Calculated properties

## ordered AgCl$_{0.8}$Br$_{0.2}$ (space group I4/mmm, no. 139)
r2SCAN meta-GGA results
heat of formation: -0.62 eV/atom

## cubic perovskite lanthanum aluminate, +2% biaxial strain in the (111) plane, other dimensions held
GGA-PBE results
remark: doubtful
hole eff. mass (directional harmonic avg.): 0.871 m_0

## In$_4$Sn (space group C2/m, no. 12), -0.75% biaxial strain in the (001) plane
GGA-PBE results
remark: doubtful
ΔE vs. the undeformed cell: 1.235 meV atom⁻¹

## Ba3ZrTi2O9 (space group Cmm2)
GGA-PBEsol results
conduction-band effective mass: 0.62 m_0

## In3CuSn (space group Cm)
GGA-PBE results
lattice parameter along the a axis: 5.911 Å
lattice constant b: 3.444 Å
cell parameter along the c axis: 12.04 Å
crystal density: 7.228 g/cc
nearest-neighbor distance averaged over all atoms: 2.974 Å
cell angle beta (conventional cell): 99.11 degrees

## Mo (space group Im-3m)
GGA-PBE results
elastic modulus C$_{44}$: 101.3 GPa
Poisson's ratio from the Hill-averaged bulk and shear moduli: 0.302
v$_L$ (polycrystal): 6.452 km s⁻¹
polycrystalline shear wave velocity: 3.437 km s⁻¹
Debye temperature from elastic constants: 456.2 K
observed: C44 = 110 GPa (bcc, single crystal, 298 K), Poisson's ratio = 0.32 (bcc, 298 K), longitudinal speed of sound = 6.29 km/s (293 K), transverse speed of sound = 3350 m/s (298 K), Debye temperature = 460 K (calorimetric, low-temperature specific heat)

## L12 LaPd$_3$, -2% biaxial strain in the (001) plane
PET-MAD-S 1.6 (machine-learned potential) results
mean atomic volume: 18.1 Å^3/atom
observed: unstrained LaPd3 (Pm-3m): volume = 18.89 Å³/atom (diffraction)

## LaAl3C3 (space group P63/mmc)
GGA-PBEsol results
elastic modulus C$_{33}$: 320.8 GPa
elastic modulus C$_{44}$: 127.7 GPa
Poisson's ratio from the Hill-averaged bulk and shear moduli: 0.185
v$_L$ (polycrystal): 8.198 km s⁻¹
polycrystalline shear wave velocity: 5.098 km s⁻¹
Debye temperature from elastic constants: 706.0 K

## titanium aluminide (space group P$\bar{6}$m2, no. 187)
DFT-LDA results
density of states within about 0.2 eV of the Fermi energy: 1.173 states/eV per atom
average band velocity magnitude at E$_F$: 3.064 10⁵ m/s
largest on-site spin moment: 0.000 Bohr magnetons

## 4H-ZnS (space group P63mc)
WC results
calculated minimum direct band gap: 2.093 eV
observed: band gap = 3.85 eV (4H)

## Ni7Si4 (space group P-6m2), -1.5% biaxial strain in the (0001) plane
GGA-PBEsol results
lattice parameter along the a axis: 3.764 Å
cell parameter along the c axis: 9.798 Å
crystal density: 7.226 g/cc
nearest-neighbor distance averaged over all atoms: 2.279 Å
smallest first-neighbour distance of nickel: 2.173 Å
distance from Ni to its farthest first-shell neighbor: 2.515 Å

## RuCoNi$_2$Si$_8$ (space group P2/m, no. 10), -3% biaxial strain in the (001) plane
PET-OMat-S (machine-learned potential) results
ΔE vs. the undeformed cell: 10.98 meV atom⁻¹
average of the two in-plane principal stresses (tension taken as positive): -4.327 GPa

## AgInBr$_2$ (space group P$\bar{3}$m1, no. 164), +3% biaxial strain in the (0001) plane
GGA-PBE results
mean atomic volume: 31.1 Å^3/atom

## WMoSe$_2$Te$_2$ (space group P$\bar{6}$m2, no. 187)
revPBE results
calculated band gap: 0.37 eV

## ordered Mg$_{0.5}$Hg$_{0.5}$Se (space group P$\bar{4}$m2, no. 115), on the lattice of CdHgSe2
GGA-PBE results
nearest-neighbor distance averaged over all atoms: 2.676 Å
⟨d⟩ from the Mg site to its 4 NNs: 2.650 Å

## BaPbZr$_2$O$_6$ (space group Cm, no. 8), -1.5% biaxial strain in the (100) plane
GGA-PBEsol results
mean atomic volume: 14.3 Å^3/atom

## ScInGa2O6 (space group Cm), +1% biaxial strain in the (001) plane
GGA-PBEsol results
ΔE vs. the undeformed cell: 1.572 meV atom⁻¹
average of the two in-plane principal stresses (tension taken as positive): 2.368 GPa

## Hf2GeSiO8 (space group I-4)
DFT-LDA results
conduction-band effective mass: 1.20 m_0

## VWCN (space group P3m1, no. 156)
SevenNet-l3i5 (machine-learned potential) results
G$_{VRH}$: 162.5 GPa
Young's modulus E in the Hill approximation: 414.7 GPa
elastic modulus C$_{11}$: 553.2 GPa
elastic modulus C$_{12}$: 251.6 GPa
elastic modulus C$_{13}$: 117.3 GPa
elastic modulus C$_{33}$: 696.4 GPa

## RbAuC$_2$N$_2$ (space group R$\bar{3}$, no. 148), +1.6% biaxial strain in the (0001) plane
GGA-PBE results
ΔE vs. the undeformed cell: 0.164 meV atom⁻¹
average of the two in-plane principal stresses (tension taken as positive): 0.126 GPa

## titanium dibromide, 2D slab, +2.4% uniaxial strain along a shortest lattice vector, other dimensions held
SevenNet-0 (machine-learned potential) results
ΔE vs. the undeformed cell: 2.704 meV atom⁻¹
uniaxial stress (tension positive): 0.938 N/m

## LiTi$_3$S$_6$ (space group P$\bar{3}$m1, no. 164)
PBE+D3(BJ) results
density of states within about 0.2 eV of the Fermi energy: 0.359 states/eV per atom

## HfTa$_3$C$_4$ (space group C2/m, no. 12), -1% biaxial strain in the (100) plane
GGA-PBE results
calculated band gap: 0.00 eV

## Hf3Ta2NbC6 (space group C2/m)
GGA-PBE results
smallest first-neighbour distance of hafnium: 2.296 Å
distance from Hf to its farthest first-shell neighbor: 2.310 Å

## niobium nitride (space group I4$_1$md, no. 109)
CHGNet 0.3.0 (machine-learned potential) results
mean atomic volume: 11.1 Å^3/atom
observed: NbN (Fm-3m): volume = 10.47 Å³/atom (diffraction)

## LaSi$_2$TaO$_8$ (space group I$\bar{4}$m2, no. 119)
GGA-PBEsol results
lowest optical-branch frequency at the BZ center (negative for an imaginary mode): 88.93 cm-1

## ordered W$_{0.75}$Mo$_{0.25}$O$_3$ (space group Pmm2, no. 25), +3% uniaxial strain along [001]
GGA-PBEsol results
lattice parameter along the a axis: 5.295 Å
lattice constant b: 10.60 Å
cell parameter along the c axis: 4.055 Å
crystal density: 6.128 g/cc
nearest-neighbor distance averaged over all atoms: 1.820 Å
smallest first-neighbour distance of molybdenum: 1.712 Å

## InBPAs (space group P3m1)
PET-OMat-S (machine-learned potential) results
mean atomic volume: 19.8 Å^3/atom

## HgLaTe2 (space group R-3m)
GGA-PBE results
heat of formation: -0.86 eV/atom

## NiAgIn$_3$ (space group P3m1, no. 156), +0.5% biaxial strain in the (10-10) plane
GGA-PBE results
mean atomic volume: 20.9 Å^3/atom

## Sc$_5$InN$_6$ (space group C2/m, no. 12)
MACE-MPA-0+D3(BJ) (machine-learned potential) results
remark: without LO-TO splitting
highest optical phonon frequency at Γ: 648 cm-1

## BaAl4Si3 (space group P4/mmm)
GGA-PBE results
density of states within about 0.2 eV of the Fermi energy: 0.387 states/eV per atom
G$_{VRH}$: 15.32 GPa
Young's modulus E in the Hill approximation: 41.32 GPa
elastic modulus C$_{11}$: 71.39 GPa
elastic modulus C$_{12}$: 34.22 GPa
elastic modulus C$_{13}$: 35.09 GPa